Calculated properties

Compound; Space group; experimental value; Functional; Result
B2Ir5MgY2; P4/mbm; -; DFT-r2SCAN; "average Bader volume per Y atom 12.5 Å³; average Bader volume per Mg atom 5.1 Å³; average Bader volume per Ir atom 20.5 Å³; average Bader volume per B atom 6.8 Å³"
strontium tellurate; I41/a; SrTeO4 (Pbcn): volume = 15.40 Å³/atom (295 K, diffraction); DFT-r2SCAN; mean atomic volume 14.9 Å3/atom